r²SCAN gives B2S3 [Cc] a ΔH_f of -0.4 eV atom⁻¹. As measured, B2S3 (phase not stated) has a formation enthalpy of -252.4 kJ/mol (298 K). r²SCAN gives monoclinic Mo1 Nb1 O4 [P2/c] a ΔH_f of -2.4 eV atom⁻¹. r²SCAN predicts that KRu2Ge5 [I4/mcm] has a ΔH_f of 0.0 eV atom⁻¹. r²SCAN gives Rb2Mg2SbAs [P4mm] a ΔH_f of -0.8 eV atom⁻¹. r2SCAN+U predicts that Ca3V17O20 [R-3m] has a ΔH_f of -2.3 eV atom⁻¹. r²SCAN gives LiAlSi2As4 [Pna21] a ΔH_f of -0.4 eV atom⁻¹. r2SCANh predicts that rhombohedral Al7 Cu1 P8 S8 Ti1 Zn7 [R3m] has a ΔH_f of -0.9 eV atom⁻¹. r²SCAN predicts that orthorhombic Ir1 Sn2 Y3 [Pnma] has a ΔH_f of -0.9 eV atom⁻¹. r²SCAN gives RbSc2Hf2N5 [R-3m] a ΔH_f of -1.8 eV atom⁻¹. r²SCAN predicts that monoclinic dicopper tin trisulfide has a ΔH_f of -0.4 eV atom⁻¹. Measurements on it find a formation enthalpy of -264 kJ/mol (from its formation enthalpy from sulphides). r²SCAN predicts that tetragonal Ag7 As1 Au8 [I4/mmm] has a ΔH_f of 0.0 eV atom⁻¹. r²SCAN gives Ag11V12IF72 [Pm] a ΔH_f of -2.5 eV atom⁻¹.